Calculations on the (001) face of LaSeO₃F in No. 11 (13.4 Å thick) with SevenNet-l3i5+D3(BJ) (machine-learned potential) yield a surface energy of 0.6 J/m2.

With MS1, we obtain for a selenium atom occupying a tellurium lattice site (next to 2 Hg and 2 Mg) in MgHg₂Te₃ in No. 8 (1 out of 18) a theoretical widest gap near the Fermi level of 0.474 eV and a theoretical gap between filled and empty levels of 0.474 eV.

With DFT-PBEsol, we obtain for Mn₂Ga₂AlIn in No. 38 a Poisson's ratio (Hill average) of 0.233, a longitudinal speed of sound in a polycrystal of 5.410 km/s, a transverse speed of sound in a polycrystal of 3.193 km/s and an elastic Debye temperature of 413.3 K.

With rev-vdW-DF2, we obtain for the (101̄0) face of ZrIrP in No. 189 (16.6 Å thick) a work function of 3.5 eV.

With vdW-DF-C09, we obtain for the (100) face of IrNi in No. 141 (3.6 Å thick) a work function of 4.9 eV.

With DFT (r2SCAN), we obtain for a neutral mercury vacancy defect in Cd₂HgZnS₄ in No. 82 (cell size N_atoms = 32) (remark: doubtful: the moment doesn't fit the electron count, so bands are partly filled on this k-mesh) a net spin moment of the cell of 1.169 μB and a largest spin moment on one atom of 0.191 μB.

With hybrid DFT (HSE06), we obtain for MgZn₃S₄ in No. 8 a volume of 21 Å³/atom.

With hybrid DFT (HSE06), we obtain for calcium metaniobate in No. 12 a volume of 14 Å³/atom. In experiments on CaNb2O6 (Pbcn), the volume is 12.41 Å³/atom (diffraction).

Calculations on HfSbSe₄ in No. 12 with r²SCAN-L yield a density of states within about 0.2 eV of the Fermi level of 0.335 states/eV per atom.

Calculations on the (110) surface of AuO in P21/c (7.8 Å film) with DFT (r2SCAN) yield a work function of 6.4 eV.

Calculations on an antimony atom occupying a selenium lattice site (next to 2 Bi, 1 La and 3 Li) in Li₂LaBiSe₄ in No. 10 (1 out of 16) with r²SCAN+D3(BJ) (remark: doubtful) yield a net spin moment of the cell of 0.107 μB and a largest spin moment on one atom of 0.044 μB.

With DFT (r2SCAN), we obtain for a neutral carbon interstitial defect in Ta₃Pd in No. 223 (Pd-rich environment, 32 atoms per supercell) a formation energy of 1.3 eV.

Calculations on a neutral silicon-on-germanium antisite defect in Si₄C₃Ge in No. 6 (32-atom supercell, referenced to the pure elements) with DFT-PBEsol yield a formation energy of -0.3 eV.

With DFT (r2SCAN), we obtain for a neutral boron interstitial defect in Pd₄Ga₃Ge in No. 146 (cell size N_atoms = 32) a density of states within about 0.4 eV of the Fermi level of 0.281 states/eV per atom.

With DFT (LDA), we obtain for the (100) face of CaMg₂Cu₄ in No. 139 (13.1 Å thick) a density of states within about 0.2 eV of the Fermi level of 0.423 states/eV per atom.

With DFT-PBEsol, we obtain for a neutral cobalt-on-iron antisite defect (site 1 of 2) in ZrFeCo₂ in No. 12 (36-atom supercell, referenced to the pure elements) (remark: doubtful: it relaxed to a cell whose proportions differ from the given one's by over 8%) a formation energy of 0.0 eV.

With DFT (r2SCAN), we obtain for an arsenic atom occupying a selenium lattice site (site 2 of 3) in a sheet of Mo₂Se₃Te (1 out of 18) (remark: doubtful) a work function of 5.7 eV.

With rigid-ion Morse (force field), we obtain for ZnSnGeO₅ in No. 15 a volume of 13 Å³/atom.

With DFT (r2SCAN), we obtain for a nickel atom occupying a ruthenium lattice site in YRuP in No. 189 (1 out of 9) a substitution energy of 0.5 eV.

Calculations on a selenium atom occupying a zinc lattice site in β-zinc molybdenum oxide (1 out of 4) with DFT (r2SCAN) (remark: doubtful: two programs disagree under PBEsol) yield a theoretical widest gap near the Fermi level of 1.774 eV and a theoretical gap between filled and empty levels of 0.617 eV. In experiments on undoped ZnMoO4 (P2/c), the band gap is 3.17 eV (powder, diffuse reflectance).

With MGGAC, we obtain for the (100) surface of PdZrAs2 in P4/nmm (7.7 Å film) a density of states within about 0.2 eV of the Fermi level of 0.545 states/eV per atom.

With hybrid DFT (HSE06), we obtain for EuMg₂Sb₂ in No. 164 a density of states within about 0.4 eV of the Fermi level of 0.003 states/eV per atom and a largest spin moment on one atom of 6.998 μB.

With DFT (r2SCAN), we obtain for a zirconium atom occupying an iron lattice site (site 2 of 2) in iron disilicide in No. 64 (1 out of 16) (remark: doubtful: two programs disagree under PBEsol) a substitution energy of 3.2 eV.

With hybrid DFT (HSE06), we obtain for the (001) face of MnNiGe in No. 62 (10.5 Å thick) (remark: doubtful: it includes the strain energy of another functional's geometry) a surface energy of 1.5 J/m2.